DFT results

Calculations on Rb2Sn2O3 [R-3m] (+0.5% biaxial strain in the (0001) plane) with SevenNet-0 (machine-learned potential) yield a volume per atom of 25.1 Å^3/atom. As measured, unstrained Rb2Sn2O3 (R-3m) has a volume of 23.07 Å³/atom (diffraction).